Computed values

1. Hf3O3N2 (No. 63): DFT-HSE06 theoretical band gap 4.58 eV
2. W31Sn (No. 225): DFT-r2SCAN volume 16.0 Å³/atom
3. rutile HfO2 (P42/mnm): r²SCAN+rVV10 volume 12.5 Å³/atom [measured: HfO2 (P21/c): volume = 11.53 Å³/atom (diffraction)]
4. ordered Bi2Se0.5S2.5 (No. 12), H_i defect: r²SCAN+rVV10, against HSE06's band edges formation energy of interstitial H⁺ at the valence-band top -0.40 eV